DFT results

[r²SCAN+rVV10] Li2MgBr4 [Cmmm]: K0 = 25 GPa
[r²SCAN] rock-salt gadolinium monotelluride: K0 = 62 GPa
[PBE] VB2 [P63/mmc]: K0 = 264 GPa [measured: VB2 (P6/mmm): bulk modulus 262 GPa (high-pressure X-ray diffraction)]
[r²SCAN+U] Al7CrO10(OH)4 [P1, triclinic]: K0 = 205 GPa
[r²SCAN+rVV10] BaHgTe2 [Pnma, orthorhombic]: K0 = 28 GPa
[r²SCAN] La2Mn3O9 [P-3m1, trigonal]: K0 = 206 GPa
[r²SCAN] Mg3Pd4Pt2Cu3 [P-4m2, tetragonal], ISPIN = 1: K0 = 147 GPa
[PBE] CrNbN2 [P-6m2, hexagonal]: K0 = 265 GPa
[r²SCAN] YbAl2Ge2 [P-3m1, trigonal]: K0 = 68 GPa
[r²SCAN] Zr3Co [Cmcm, orthorhombic]: K0 = 100 GPa
[r²SCAN] LiSClO3 [P1, triclinic]: K0 = 5 GPa
[r²SCAN] LaAuSn [P-6m2, hexagonal]: K0 = 58 GPa
[PBE] YZrPd2 [Fm-3m, cubic]: K0 = 110 GPa
[r²SCAN] Ca3Al2B14 [I4/mmm, tetragonal], ISPIN = 1: K0 = 136 GPa
[r²SCAN+rVV10] cesium magnesium bromide (CsMgBr3) [Pm-3m, cubic]: K0 = 31 GPa
[r²SCAN] GdTaNb3C5 [R3m]: K0 = 267 GPa
[r²SCAN] MgCoAl5 [P4/mmm]: K0 = 97 GPa
[PBE] A15 Mo3Al [Pm-3n, cubic]: K0 = 223 GPa
[r²SCAN] NaLiTe [Pnma, orthorhombic]: K0 = 26 GPa
[r²SCAN+U] sodium manganese dioxide (NaMnO2) [R-3, rhombohedral]: K0 = 104 GPa
[r²SCAN] Li3Sr4As3F2 [R3m, rhombohedral]: K0 = 46 GPa
[r²SCAN] V2Si [Pnma]: K0 = 199 GPa
[r²SCAN+rVV10] N2O4 [P21/c]: K0 = 13 GPa [measured: N2O4 (ionic nitrosonium nitrate, orthorhombic, Pna21): bulk modulus 45.2 GPa (298 K, Birch-Murnaghan fit, extrapolated to zero pressure, X-ray diffraction compression)]
[r²SCAN] YbLuBeSi2 [Cmmm, orthorhombic]: K0 = 83 GPa
[r²SCAN] barium azide (Ba(N3)2) [P21/m, monoclinic]: K0 = 39 GPa [measured: bulk modulus 42 GPa]
[PBE] TbWB4 [Cmmm]: K0 = 223 GPa
[r²SCAN] FeNiBe4 [P4/mmm, tetragonal]: K0 = 150 GPa
[r²SCAN] RuCuAl2 [Fm-3m, cubic]: K0 = 178 GPa
[r²SCAN] hafnium carbodiimide (Hf(CN2)2) [C2/c, monoclinic]: K0 = 42 GPa
[PBE] Zr2NiAs2 [P63/mmc, hexagonal]: K0 = 138 GPa
[r²SCAN] AcCuSn [P63/mmc, hexagonal]: K0 = 66 GPa
[r²SCAN] Mn2TiGa [Fm-3m, cubic]: K0 = 85 GPa